Calculated properties

PdSnSe in Pca2_1
functional: r2SCAN meta-GGA
formation energy: -0.52 eV per atom

CsCu3SeS2 in P4_2/mmc
functional: r2SCAN meta-GGA
formation energy: -0.59 eV per atom

GeSi4 in Pnma
functional: HSE06+D3
formation energy: 0.01 eV per atom

Ti7B10N2 in R-3m
functional: r2SCAN meta-GGA
formation energy: -1.28 eV per atom

Ta2NbMoCN3 in P3m1
functional: r2SCAN meta-GGA
formation energy: -0.99 eV per atom

YTiRuO6 in C2/m
functional: r2SCAN meta-GGA
formation energy: -2.65 eV per atom

Zn3Sn2P4Te in F222
functional: r²SCAN+rVV10
formation energy: -0.31 eV per atom

AuInGa in R-3m
functional: r2SCAN meta-GGA
formation energy: -0.24 eV per atom

Li2CuVSe2S2 in P2
functional: r2SCAN meta-GGA
formation energy: -1.01 eV per atom

BaSnS3 in Pnma
functional: HSE06+D3
formation energy: -1.39 eV per atom

PrRhO3 in Pnma
functional: r²SCAN+rVV10
formation energy: -2.38 eV per atom
expt.: formation enthalpy -1176 kJ/mol (extrapolated from measurements at 875 to 1,325 K, at 298 K, from a solid-state electrochemical cell)

Cu3Rh4O8 in R-3m
functional: r2SCAN meta-GGA
formation energy: -0.78 eV per atom

KBeAlAs2 in I-4m2
functional: r²SCAN+rVV10
formation energy: -0.60 eV per atom

OsBe in P-6m2
functional: r2SCAN meta-GGA
formation energy: 0.03 eV per atom

Hf4Nb2O13 in Ima2
functional: r2SCAN meta-GGA
formation energy: -3.43 eV per atom

Ga4O3(AsO4)2 in P1
functional: r²SCAN+D4
formation energy: -1.75 eV per atom

LaCu7O12 in Im-3
functional: r²SCAN+U
formation energy: -0.98 eV per atom

HgAs2O6 in P-31m
functional: r²SCANh
formation energy: -1.14 eV per atom

caesium perrhenate in P2_13
functional: PBE0
formation energy: -1.88 eV per atom
expt.: CsReO4 (Pnma): formation enthalpy -1076 kJ/mol (298 K)

NaTh2Si6N11 in P4bm
functional: r2SCAN meta-GGA
formation energy: -1.38 eV per atom

LaY(BO3)2 in P2_1/c
functional: r2SCAN meta-GGA
formation energy: -3.33 eV per atom

MgNb4O10 in P1
functional: r2SCAN meta-GGA
formation energy: -2.85 eV per atom

PbGe5O12 in P-31m
functional: r2SCAN meta-GGA
formation energy: -1.62 eV per atom

FeNi8 in C2/m
functional: r2SCAN meta-GGA
formation energy: -0.05 eV per atom

KCu4Sb2 in R-3m
functional: r²SCAN+rVV10
formation energy: -0.16 eV per atom

Cr2Te2Se in R-3m
functional: r²SCAN+rVV10
formation energy: -0.53 eV per atom

SrBi2SnS5 in P3m1
functional: r2SCAN meta-GGA
formation energy: -0.83 eV per atom

WReB4 in Pmm2
functional: r2SCAN meta-GGA
formation energy: -0.37 eV per atom

stannous sulfide in R-3m
functional: r²SCAN+rVV10
formation energy: -0.42 eV per atom
expt.: SnS (Pnma): formation enthalpy -25 kcal/mol, or -0.542 eV/atom (298 K)

MnBe3 in Pm-3m
functional: DFT (PBEsol)
formation energy: -0.15 eV per atom

SnGeF6 in R-3
functional: r²SCAN+rVV10
formation energy: -2.60 eV per atom

SbSi3Te6 in R-3
functional: HSE06+D3
formation energy: -0.07 eV per atom